First-principles data

According to HSE06, CsBiF6 in R-3 has a computed lowest direct bandgap of 5.53 eV.
According to HSE06, Ba2AlNbO6 in P-3m1 has a computed lowest direct bandgap of 4.27 eV.
According to r2SCAN, LiCuSe in P4/nmm has a computed lowest direct bandgap of 1.23 eV.
According to HSE06, chalcopyrite ZnSiP2 in I-42d has a computed lowest direct bandgap of 2.00 eV, a ρ of 3.38 g/cm3 and a ΔE vs. competing phases of -145 meV/atom. As measured, it has a smallest direct gap of 3.03 eV (80 K, thermoreflection) and a density of 3.39 g/cm³ (X-ray).
At the HSE06 level, CdSbSe2I in C2/m shows a computed lowest direct bandgap of 1.86 eV.
According to HSE06, NaIn(OH)4 in P1 has a computed lowest direct bandgap of 4.89 eV.
According to HSE06, Na3PS4 in I-43m has a computed lowest direct bandgap of 3.24 eV. In experiments on Na3PS4 (P-421c), the band gap is 4.05 eV (powder, UV-vis diffuse reflectance).
According to HSE06, BiMg2VO6 in Cmcm has a computed lowest direct bandgap of 4.69 eV.